First-principles data

| crystal | space group | system | functional | remark | result | observed |
|---|---|---|---|---|---|---|
| trigonal HfZrS₃Te | P3m1, #156 | (0001)-plane biaxial strain: +1.5% | r2SCAN+D3(BJ) | - | mean density of states in a window of roughly ±0.2 eV centred on E_F 0.170 states/eV per atom; E(ε) − E(0) 4.816 meV atom⁻¹; ⟨σ_∥⟩ (tension positive) 2.088 GPa | - |
| InAl3Sb4 | I-42m | -2% biaxial strain in the (100) plane | r2SCAN | - | frequency of the lowest Γ-point optical mode (negative values denote imaginary frequencies) 57.30 1/cm; relative permittivity ε_r (electronic contribution, averaged over directions) 10.97; directionally averaged long-wavelength refractive index 3.312 | - |
| rhombohedral Be₃CdZn₃Se₇ | R3m, #160 | - | r2SCAN | - | ΔH_f -0.8 eV per atom | - |
| trigonal Pb₃SSeTe | P3m1, #156 | - | PET-OMat-S (machine-learned potential) | without LO-TO splitting | ω_max(Γ) 174 1/cm | - |
| tetragonal Nb₄CuGa | I422, #97 | - | HISS | - | mean density of states in a window of roughly ±0.2 eV centred on E_F 0.535 states/eV per atom | - |
| tetragonal MgScGe₂ | P4/mmm, #123 | - | r2SCAN+D3(BJ)-ATM | - | mean density of states in a window of roughly ±0.2 eV centred on E_F 0.435 states/eV per atom | - |
| tetragonal Al₅P₃Sb₂ | I4̄m2, #119 | - | PET-OMAD-S (machine-learned potential) | - | arithmetic mean of the Voigt and Reuss shear moduli 33.12 GPa; VRH Young's modulus 85.59 GPa; C11 114.7 GPa; C12 34.90 GPa; C13 55.14 GPa; C33 97.89 GPa | - |
| rhombohedral In₄NAs₂Bi | R3m, #160 | - | PET-OMAD-S (machine-learned potential) | - | C44 13.20 GPa; Poisson's ratio from the Hill-averaged bulk and shear moduli 0.377; v_L (polycrystal) 3.343 km/s; polycrystalline transverse sound velocity 1.485 km/s; Debye temperature from elastic constants 166.9 K | - |
| rhombohedral Mg₂SSe | R3̄m, #166 | P = 10 GPa | r2SCAN | without LO-TO splitting | ω_max(Γ) 389 1/cm | - |
| SiGe | Imm2 | - | HSE06 | doubtful: it includes the strain energy of another functional's geometry | ΔH_f 0.0 eV per atom | - |
| tetragonal CoNi₂Ga₃ | P4/mmm, #123 | - | r2SCAN | - | mean density of states in a window of roughly ±0.2 eV centred on E_F 0.481 states/eV per atom | - |
| trigonal B₄N₂PAs | P3m1, #156 | P = 3 GPa | r2SCAN | - | lattice parameter a 2.929 Å; unit cell dimension c 9.829 Å; density 4.027 g/cm³; average nearest-neighbor distance 1.705 Å; distance from arsenic to the closest atom in its first coordination shell 1.909 Å; maximum first-shell As–neighbour separation r_max 2.053 Å | - |
| LiMgTeI | P3m1 | - | PET-OMAD-S (machine-learned potential) | - | arithmetic mean of the Voigt and Reuss shear moduli 10.11 GPa; VRH Young's modulus 26.61 GPa; C11 39.49 GPa; C12 17.93 GPa; C13 13.18 GPa; C33 48.79 GPa | - |
| chalcopyrite CuGaTe₂ | I4̄2d, #122 | - | r2SCAN | - | arithmetic mean of the Voigt and Reuss shear moduli 28.01 GPa; VRH Young's modulus 71.85 GPa; C11 78.95 GPa; C12 42.63 GPa; C13 43.31 GPa; C33 79.54 GPa | Young's modulus 60.4 GPa (chalcopyrite, ultrasound) |
| monoclinic TaNbMo₂ | C2/m, #12 | - | PBEsol | - | ΔH_f -0.1 eV per atom | - |
| kesterite Cu2ZnSnSe4 | I-4 | +1% biaxial strain in the (100) plane | r2SCAN | without LO-TO splitting | ω_max(Γ) 223 1/cm | unstrained Cu2ZnSnSe4 (I-4): highest zone-centre phonon 236 cm⁻¹ (powder, Raman) |